First-principles data

CsCuC2 (space group P4/mmm) / HSE06 hybrid DFT / theoretical energy band gap: 3.0 eV
ZrC2 (space group P6/mmm) / AM05 / electronic DOS in a window of about ±0.2 eV centered on the Fermi energy: 0.286 states/eV per atom / mean Fermi speed: 8.764 10⁵ m/s
ScCoPdIn (space group F-43m) / PBEsol+DMFT / largest lasting magnetic moment of any d shell in the paramagnetic regime: 0.895 μ_B / largest instantaneous d-electron local moment: 1.591 μ_B / ratio of the quasiparticle effective mass to the band mass: 2.548
tungsten diphosphide (space group C2/m), uniaxial strain ∥ [100]: +1.5% / DFT (PBEsol) / volume: 15 Å^3/atom [lab value: unstrained WP2 (C2/m): volume = 14.60 Å³/atom (diffraction)]
ordered Mg0.2Zn0.8S0.6Te0.4 (space group Imm2) / r2SCAN meta-GGA / d_max from Te to its first coordination shell: 2.730 Å
InGa2Ge (space group R-3m) / HSE06 hybrid DFT / volume: 21 Å^3/atom
palmierite-type Ba3Nb2O8 / DFT (PBEsol) / formation energy: -3.0 eV/atom
NiPtPb2 (space group P-3m1) / DFT (PBEsol) / second-order elastic constant C13: 81.59 GPa / second-order elastic constant C33: 203.7 GPa / second-order elastic constant C44: 53.56 GPa / νH: 0.335 / polycrystalline longitudinal sound velocity: 3.429 km s⁻¹ / transverse sound velocity vt of the polycrystalline aggregate: 1.707 km s⁻¹
CdSe (space group Fm-3m), +2% biaxial strain in the (001) plane / PET-OMat-S (machine-learned potential) / E_strain: 6.282 meV per atom / average in-plane stress (tensile positive): 2.012 GPa
SrCuSi (space group P-6m2), fixed SrGaSi cell / HISS+SOC / electronic DOS in a window of about ±0.2 eV centered on the Fermi energy: 0.471 states/eV per atom / mean Fermi speed: 6.113 10⁵ m/s
Rb2Cu2OSe (space group Amm2) / r2SCAN+D3(BJ) / lowest zone-centre optic mode frequency (negative when imaginary): -29.64 1/cm / direction-averaged optical dielectric constant: 3.962 / direction-averaged n(0): 1.990
CdZn4S2Te3 (space group R3m) / rVV10+U / reciprocal of the direction-averaged inverse hole effective mass: 0.195 m_e